CsLi2Cl3 (P-4m2) | AM05 | energy of formation: -2.0 eV per atom
SnTe2 (Pa-3), (111)-plane biaxial strain: -1.5% | PBEsol | calculated band gap: 0.0 eV
Na2CdGeSe2Te2 (Fmm2) | PBEsol | volume: 32 Å³ per atom
Fe3MnSi4 (R3) | HSE06 | density of states within about 0.2 eV of the Fermi level: 0.133 states/eV per atom | spin polarisation near the Fermi level: 55.93 % | largest spin moment on one atom: 3.269 μB
CClF3 (Cmc21) | HSE06+BSE | binding energy of the lowest direct exciton: 4.340 eV | energy of the lowest bright exciton: 6.761 eV | refractive index at 589 nm with excitons: 1.493
W2B (I4/mcm), uniaxial ε_[001] = -2.25%, ε_⊥ = 0 | r2SCAN | density of states within about 0.2 eV of the Fermi level: 0.541 states/eV per atom | energy relative to the unstrained cell: 11.36 meV/atom | uniaxial stress, positive in tension: -13.37 GPa
La2S2HF (P-6m2) | PET-MAD-S 1.6+D3(BJ) (machine-learned potential) | lowest optical phonon at the zone centre (negative if imaginary): 83.33 cm⁻¹
C2Cl6Br5SeTa (Cmc21) | PET-MAD-S 1.6+D3(BJ) (machine-learned potential) | volume: 29 Å³ per atom
C6H4S4 (P-1), at 1 GPa | r2SCAN+D3(BJ) | lattice constant a: 7.577 Å | lattice constant b: 8.202 Å | lattice constant c: 12.43 Å | density: 1.835 g/cm³ | mean distance to the nearest neighbour: 1.306 Å | shortest distance from C to its first shell of neighbours: 1.078 Å [measured: C6H4S4 (P-1): a = 8.31, b = 12.78, c = 7.958 Å (100 K, X-ray diffraction, on the paper's own axes)]
Ni3Ag2Cu2 (C2/m) | PBEsol+DMFT | largest lasting moment of a d shell in the paramagnet: 0.324 μB | largest instantaneous moment of a d shell: 0.995 μB | mass enhancement of the quasiparticles: 2.186
Sc3CrN (Pm-3m) | PET-OMat-S (machine-learned potential) (remark: not the ground state) | bulk modulus: 127 GPa
Mn2Pt3Au3 (Pmmm) | MACE-MPA-0 (machine-learned potential) | volume: 16 Å³ per atom
Sr3SnSe (Pm-3m) | HSE12s | calculated band gap: 0.3 eV
L12 PuPt3 | r2SCAN-L (remark: doubtful: the cell isn't fully relaxed) | volume: 18 Å³ per atom [measured: volume 17.29 Å³/atom (diffraction)]
UIn3 (Pm-3m) | MACE-MPA-0 (machine-learned potential) (remark: not the ground state) | bulk modulus: 66 GPa
GeF4 (I-43m), at 1 GPa | HSE06+D3 | density: 3.297 g/cm³ [measured: GeF4 (I-43m) at ambient pressure: density 3.148 g/cm³ (solid)]
BaGe2 (I4/mmm) | PBEsol | density of states within about 0.2 eV of the Fermi level: 0.351 states/eV per atom | mean Fermi velocity: 9.068 10⁵ m/s | shear modulus (Hill average): 21.49 GPa | Young's modulus (Hill average): 56.47 GPa | energy relative to the I41/amd structure: 198.5 meV/atom | Poisson's ratio (Hill average): 0.314
WTaPd4 (P4/mmm) | EAM (force field) (remark: doubtful: it relaxed to a cell whose proportions differ from the given one's by over 8%) | elastic constant C11: 262.0 GPa | elastic constant C12: 71.06 GPa | elastic constant C13: 128.8 GPa | elastic constant C33: 185.9 GPa | elastic constant C44: 49.91 GPa
Mn2NbB4 (Immm) | LDA | density of states within about 0.2 eV of the Fermi level: 0.414 states/eV per atom | spin polarisation near the Fermi level: -7.04 % | largest spin moment on one atom: 1.765 μB
MgIrRhAl (F-43m), (001)-plane biaxial strain: +1% | HSE06 | calculated band gap: 0.0 eV
NaInSe2 (I-42d), lattice fixed to that of NaInS2 | SCAN0 | calculated smallest direct gap: 3.593 eV
Au3Ag (I4/mmm) | r2SCAN | elastic Debye temperature: 159.0 K
Mo2S2SeTe, sheet | PBEsol | energy of formation: -0.7 eV per atom
W2Ru5 (R-3m) | WC | density of states within about 0.2 eV of the Fermi level: 1.140 states/eV per atom